In the lab, Ni (Fm-3m) shows a mean surface energy of 1.86 J/m² (in ultra high vacuum or helium). AM05 gives fcc Ni(111) surface (d_slab = 10.0 Å) a surface energy per unit area of 2.63 J m-2.
GGA-PBEsol gives monoclinic K₃CsSeS₅ (space group Cm, no. 8) an electron band mass of 0.61 m₀.
When GaP0.5As0.5 (alloy, F-43m) is measured, the smallest direct gap is 2.04 eV (polycrystal, 1e+17 carriers per cm³, 300 K, electroreflectance). GLLB-SC predicts that CuPt-ordered GaP₀.₅As₀.₅ has a calculated smallest direct gap of 1.414 eV.
GGA-PBEsol gives orthorhombic MnP(001) surface (d_slab = 5.9 Å) a net magnetization of 1.02 μB/atom.
GGA-PBEsol gives hexagonal CoPd intermetallic (space group P6₃/mmc, no. 194) a lattice parameter a of 2.652 Å, a unit-cell edge length c of 8.430 Å, a density ρ of 10.70 g/cc, a nearest-neighbor distance averaged over all atoms of 2.605 Å and a shortest interatomic contact of 2.605 Å.
Experiment gives Ga2S3 (Cc) a band gap of 3.2 eV. HSE predicts that orthorhombic Ga₂S₃ (gallium sulfide) (space group Imm2, no. 44) has a calculated bandgap of 2.63 eV.
BLYP gives the (0001) facet of hexagonal Cu₃Sn intermetallic (space group P6₃/mmc, no. 194) (d_slab = 4.2 Å) (remark: doubtful: the k-mesh, or the interpolation on it, may be too coarse) a work function φ of 4.08 eV.
PBE+D3(BJ) predicts that trigonal ordered GaSe₀.₅S₀.₅ (space group P3̄m1, no. 164) has a volume of 23.0 Å^3/atom.
GGA-PBE gives monoclinic Ba₂MnO₃ (barium manganese oxide) (space group C2/c, no. 15) (remark: not the ground state) a formation energy from the elements of -2.19 eV atom⁻¹.
GGA-PBEsol gives Pt substituting for Ni in TiNiSi4 (space group P4/mmm) (1 in 4) a substitutional energy of 0.03 eV.
r²SCAN+rVV10 predicts that C40 TaGe₂(0001) surface (d_slab = 9.0 Å) has a work function φ of 4.43 eV.
Experimentally, the (0001) surface of Ru (P63/mmc) has a work function of 5.51 eV ((0001) face). GGA-PBEsol predicts that hcp Ru(0001) surface (space group P6₃/mmc, no. 194) (d_slab = 8.5 Å) has a work function φ of 5.12 eV.
SevenNet-l3i5 (machine-learned potential) predicts that a neutral Ti-site vacancy (V_Ti) (site 2 of 3) in trigonal Ti₃Mo₃Al₂C₄ (titanium molybdenum aluminum carbide) (space group P3m1, no. 156) (48-atom supercell, referenced to the pure elements) has an E_form of 3.53 eV.
GGA-PBEsol gives orthorhombic ordered In₀.₈Ga₀.₂P (space group Imm2, no. 44) a hole effective mass m_h* harmonically averaged over directions of 0.135 m₀.
PET-OMat-S (machine-learned potential) gives trigonal VSiC₂(112̄0) surface (space group P3m1, no. 156) (d_slab = 7.8 Å) a surface energy per unit area of 2.16 J m-2.
GGA-PBE gives the (010) facet of monoclinic BaAu₂PbO₄ (barium gold lead oxide) (space group C2/m, no. 12) (d_slab = 9.5 Å) (remark: doubtful) an average DOS within approximately ±0.2 eV of the Fermi level of 0.397 states/eV per atom.